DFT results

AuInMoS₄ (Pca2₁) / r2SCAN+rVV10 / formation energy: -0.45 eV per atom
Ti2P (Pnma) / r²SCAN / volume: 14.7 Å³ per atom [measured: Ti2P (P-62m): volume 14.75 Å³/atom (diffraction)]
Li2BaMn4N4 (I4/mmm) / r²SCAN / net magnetic moment: 0.00 μB per atom
CaCoH₃ (Pm3̄m) / r²SCAN / net magnetic moment: 0.00 μB per atom